First-principles data

| Formula | Space group | System | Functional | Remark | Result | measured |
|---|---|---|---|---|---|---|
| cubic SrZrO3 | Pm-3m | - | PBE | - | lowest Γ-point phonon frequency excluding acoustic modes (imaginary reported as negative) -68.29 cm⁻¹ | - |
| AlB2-type NbB2 | - | +1% axial strain in the [0001] direction | r2SCAN | without LO-TO splitting | highest-frequency Γ mode without LO–TO splitting 808 cm⁻¹ | - |
| ordered Mg0.5Zn0.5Se0.5Te0.5 | Pmm2 | biaxially strained by +1.5% in the (001) plane | WC | without LO-TO splitting | highest-frequency Γ mode without LO–TO splitting 274 cm⁻¹ | - |
| Au2PbPBi | Amm2 | - | PBE | - | density 9.680 g cm⁻³; average distance from each atom to its closest neighbor 2.543 Å; a-axis length 12.30 Å; unit-cell parameter b 3.756 Å; c-axis length 12.49 Å; mean distance between the bismuth site and the 4 closest atoms 2.697 Å | - |
| GeZrSi2O8 | I-4 | - | HSE06@PBE | - | computed minimum direct band gap 3.905 eV | - |
| TaW2Ti | Pmmm | on the lattice of TaW2Mo | PBEsol | - | DOS within ~0.2 eV of EF 1.230 states/eV per atom; average vF 4.443 10⁵ m/s; directionally averaged bare plasma frequency 7.520 eV; ρ0λ averaged over transport directions 4.972 10⁻¹⁶ Ω m² | - |
| vacancy-ordered double perovskite Cs2SnCl6 | - | +1.6% axial strain in the [001] direction | r2SCAN+D3(BJ) | - | volume per atom 31 Å³ per atom | unstrained Cs2SnCl6 (Fm-3m): volume 30.77 Å³/atom (diffraction) |
| TaSbO5 | I4mm | external pressure of 20 GPa | HSE06 | - | computed Eg 3.0 eV | - |
| TiSiC2 | P63mc | - | PBE | - | lowest Γ-point phonon frequency excluding acoustic modes (imaginary reported as negative) 81.86 cm⁻¹ | - |
| Na3NbO8 | I-42m | - | SevenNet-l3i5 (machine-learned potential) | - | lowest Γ-point phonon frequency excluding acoustic modes (imaginary reported as negative) -51.03 cm⁻¹ | - |
| ordered Cd0.5Hg0.5S0.5Te0.5 | P2 | biaxially strained by +1.5% in the (100) plane | PBE | - | harmonic mean of the directional hole effective masses 0.563 m_0; E(ε) − E(0) 2.098 meV per atom; mean in-plane stress σ∥ (positive = tensile) 0.866 GPa | - |
| K4GaTaCl12 | R-3m | - | PBEsol | doubtful | CBM effective mass 1.63 m_0 | - |